Computed values

- WMoSe3Te in Pmc21, #26, isolated sheet, N = 2 layers: HSE06@PBE (remark: doubtful) electron affinity 3.95 eV
- wurtzite ZnS in P63mc, #186, (10-10)-oriented surface, 9.8-Å-thick slab: WC electron affinity 3.57 eV; vs experiment: ZnS (zincblende, F-43m): electron affinity = 3.9 eV
- tetragonal Sr2MgWO6, (100)-oriented surface, 11.3-Å-thick slab: r2SCAN electron affinity 3.24 eV
- Ge2NPO in Cc, #9, (010)-oriented surface, 9.3-Å-thick slab: PBEsol electron affinity 4.48 eV
- MgO, (001)-oriented surface, 12.6-Å-thick slab: PBE electron affinity 1.52 eV; vs experiment: MgO (Fm-3m): electron affinity = 0.85 eV
- Pb2SnSeTe2 in Imm2, #44, (100)-oriented surface, 4.4-Å-thick slab: r2SCAN electron affinity 3.48 eV
- Sr2HfO4 in Pbam, #55, (010)-oriented surface, 15.5-Å-thick slab: PBE0@PBE electron affinity 0.91 eV
- Pb5S3Se2 in Immm, (010) surface, 12.2 Å film: HSEsol electron affinity 3.19 eV
- hawleyite (CdS), (110)-oriented surface, 12.4-Å-thick slab: PBEsol electron affinity 4.51 eV; vs experiment: CdS (P63mc): electron affinity = 4.5 eV (approximate value)
- zinc blende AlP, (110)-oriented surface, 9.7-Å-thick slab: MS2 electron affinity 4.64 eV
- SnGe3 in C2/m, #12, (001)-oriented surface, 14.3 Å film with H-terminated surfaces: r2SCAN electron affinity 3.96 eV
- α-GeSe in Pnma, #62, isolated sheet, number of layers: 1: LDA electron affinity 3.68 eV; vs experiment: GeSe (Pnma): electron affinity = 4.27 eV (ionisation energy less the band gap)